DFT results

XA-type Fe2CoSi by MS2 → a 5.552 Å [experiment: a = 5.64 Å (polycrystal, 295 K, powder X-ray diffraction)]
ErAu2 [I4/mmm] by vdW-DF-cx → heat of formation -0.9 eV per atom
RbOs2O6 β-pyrochlore by vdW-DF2 → v_L 5.69 km s⁻¹, shear-wave speed 3.31 km s⁻¹, T_D 438 K [experiment: Debye temperature = 186 K (β-pyrochlore)]
MoBr3 [Pmmn] by hybrid DFT (HSE06) → spin magnetic moment μ_S on the molybdenum atom 2.06 μ_B
spinel CdCr2S4 [Fd-3m] by DFT (PBE) → volume 20 Å³/atom [experiment: volume = 19.05 Å³/atom (diffraction)]
CsGdCdSe3 [Cmcm] by vdW-DF3-opt2 → volume 31 Å³/atom [experiment: volume = 31.48 Å³/atom (153 K, diffraction)]
dipotassium tetraborate [P-1, #2] by PBE0 → volume 12 Å³/atom [experiment: volume = 11.92 Å³/atom (diffraction)]
B2 TiCo [Pm-3m, #221] by DFT (r2SCAN) → volume 13 Å³/atom
ZnSeO3 [Pbca] by HSE06+D3 → a 6.172 Å, unit cell dimension b 11.970 Å, unit-cell edge length c 7.130 Å [experiment: a = 6.225, b = 11.976, c = 7.188 Å (diffraction, on the paper's own axes)]
dimagnesium silicide [Fm-3m, #225] by optB86b-vdW → calculated band gap 0.2 eV [experiment: band gap = 0.77 eV (antifluorite, 0 K, indirect)]
HoPO4 [I41/amd] by PBE0 (remark: 4f levels left out) → calculated band gap 8.8 eV
ZrSnS3 [Pnma, #62] by HSE06+D3 → volume 23 Å³/atom [experiment: volume = 23.63 Å³/atom (295 K, diffraction)]
tetragonal BiOI [P4/nmm], on the r2SCAN+rVV10 structure by r2SCANh → calculated band gap 2.4 eV [experiment: band gap = 1.8 eV (PbFCl type, approximate)]
lithium copper vanadate [Imma, #74] by r2SCAN+D3, with HSE06's ε∞ → ε(0) 11 [experiment: static permittivity = 7.4 (single crystal, along a, 2 K, linear background of quasi-static polarisation loops)]
Pb4(BO3)2(SO4) [P2_1/c, #14] by revTPSS → a 6.992 Å, unit cell dimension b 15.984 Å, unit-cell edge length c 9.572 Å, angle β between lattice vectors a and c 109.08 deg
B1 silver monobromide by r2SCAN0 → calculated band gap 3.1 eV [experiment: band gap = 2.5 eV (powder, UV-vis diffuse reflectance)]